C6H8Cu2Mo3N6O10 (P-1): theory against experiment

Volume. Calculations give 11.08 Å³/atom with r2SCAN+rVV10. In the lab it is 11.45 Å³/atom (293 K, diffraction).